Computed values

Crystal & Space group & Case & Method & Remark & Formation energy [eV/atom] & expt. \\
\hline
Cu$_3$SbSe$_4$ & P$\bar{4}$3m & - & LDA & - & -0.15 & Cu3SbSe4 (I-42m): formation enthalpy -178.6 kJ/mol, or -0.2314 eV/atom (298 K, EMF) \\
Hg$_2$PtCu$_3$ & P$\bar{3}$m1 & - & HSE & - & -0.05 & - \\
molybdenum dinitride (MoN$_2$) & Fd$\bar{3}$m & - & mBEEF & - & -0.17 & - \\
KRhSe$_2$ & P$\bar{3}$m1 & - & LDA & doubtful: it includes the strain energy of another functional's geometry & -0.75 & - \\
Y2In3Ga3N8 & P3m1 & - & BLYP & doubtful: it includes the strain energy of another functional's geometry & -0.37 & - \\
NbTaW & Imma & - & MS0 & - & 0.04 & - \\
TiPd$_6$In & P4/mmm & - & r²SCAN & - & -0.61 & - \\
HgGaAlTe2Se2 & C2 & - & r2SCAN+D3(BJ) & - & -0.55 & - \\
cubic potassium tantalate & - & started as Pm-3m & RPA@r2SCAN & doubtful: it includes the strain energy of another functional's geometry & -2.88 & formation enthalpy -1408 kJ/mol (perovskite, powder, calorimetry) \\
Sr$_2$Mg$_2$SiGe & P4mm & - & TM & - & -0.52 & - \\
SrAgSn & P6$_3$/mmc & - & HSE & - & -0.48 & - \\
Rh$_2$PtAl$_3$ & P4/mmm & - & HSE & doubtful: it includes the strain energy of another functional's geometry & -1.25 & - \\
CaZr$_2$SeO$_8$ & Cmmm & - & GGA-PBEsol & - & -2.41 & - \\
SnHfS4 & R3m & - & HSE06+D3(BJ) & - & -0.98 & - \\
Pd$_5$ZnAs & P4/mmm & - & AM05 & - & -0.42 & - \\
post-perovskite CaPtO$_3$ & - & - & r²SCAN & - & -1.82 & - \\
TiTaO$_4$ & I4$_1$md & - & GGA-PBEsol & - & -2.93 & - \\
Ni$_2$Sn & Fd$\bar{3}$m & - & BEEF-vdW & - & -0.02 & - \\
yttrium(III) selenide (Y$_2$Se$_3$) & P2$_1$/m & - & PET-OMAD-S (machine-learned potential) & - & -1.87 & - \\
Ba$_2$Zn$_4$AlGaSn$_2$ & Amm2 & - & AM05 & doubtful: it includes the strain energy of another functional's geometry & -0.31 & - \\
GaAlP$_2$ & C2/m & - & LDA & - & -0.30 & - \\
VRh$_3$Ga$_2$ & P4/mmm & - & mBEEF & - & -0.70 & - \\
La$_2$PtSe & R$\bar{3}$m & - & PET-OMat-S (machine-learned potential) & - & -1.53 & - \\
AsPTe$_3$ & P2/m & - & r2SCAN+D3(BJ) & - & 0.11 & - \\
Sn$_3$SSe$_5$ & R3 & - & MACE-MPA-0+D3(BJ) (machine-learned potential) & - & -0.44 & - \\
Y$_4$PNS$_2$ & P2/m & - & rVV10 & doubtful: it includes the strain energy of another functional's geometry & -1.92 & - \\
CaRu$_2$Ga$_3$ & P6/mmm & - & OFR2 & - & -0.34 & - \\
MgTaN2 & R-3m & - & PBEsol+SOC & doubtful: it includes the strain energy of another functional's geometry & -1.23 & - \\
CaMg$_2$Ag$_4$ & I4/mmm & - & r²SCAN & - & -0.23 & - \\
CaMnTe$_2$O$_8$ & C2/m & - & optB88-vdW & - & -1.58 & - \\
WMoSi$_2$C$_4$ & P3m1 & - & LDA & - & 0.19 & - \\
ScNi2Al & P63/mmc & - & rev-vdW-DF2 & - & -0.62 & - \\